Simulation summary

| Crystal | Space group | System | Functional | Computed band gap E$_{g}$ [eV] | lab value |
|---|---|---|---|---|---|
| orthorhombic TiCuZnGa | Pmmm | - | HSE06 hybrid DFT | 0.0 | - |
| rhombohedral ordered Ge$_{0.2}$Si$_{0.8}$ | R$\bar{3}$m | - | PBE0 | 1.7 | Ge0.2Si0.8 (alloy, amorphous): optical gap 1.62 eV (film, hydrogenated (a-Si1-xGex:H), glow discharge) |
| CdPbSSe | P-6m2 | on the lattice of MgPbSSe | HSE06 hybrid DFT | 0.9 | - |
| tetragonal LiCu$_{2}$VSe$_{4}$ | P$\bar{4}$2m | - | HSE06 hybrid DFT | 1.6 | - |
| orthorhombic ordered GeZr$_{0.5}$Ti$_{0.5}$O$_{4}$ | Cmm2 | - | DSH | 4.6 | - |
| orthorhombic CaZnO$_{2}$ | Cmcm | - | r2SCANh | 3.7 | - |
| orthorhombic RhIn$_{2}$ | Cmc2$_{1}$ | +3% uniaxial strain along [001] | HSE06 hybrid DFT | 0.0 | - |
| delta-GaSe | - | +1% uniaxial strain along [11-20] | RS-DDH | 1.8 | GaSe (P63mc): band gap 3.5 eV (film, 1 layer, 77 K, scanning tunnelling spectroscopy) |
| rhombohedral Bi$_{3}$SbSe$_{2}$Te$_{4}$ | R3m | +0.75% uniaxial strain along [1-100] | vdW-DF3-opt1 | 0.5 | - |
| hexagonal TiBiS$_{2}$ | P$\bar{6}$m2 | +5.4% shear strain between [11-20] and [0001] | r2SCAN+SOC | 0.0 | - |
| ScRhZn2Cd2 | Imm2 | - | WC | 0.2 | - |
| rhombohedral InSbO$_{3}$ | R3m | - | r2SCAN+rVV10 | 3.6 | - |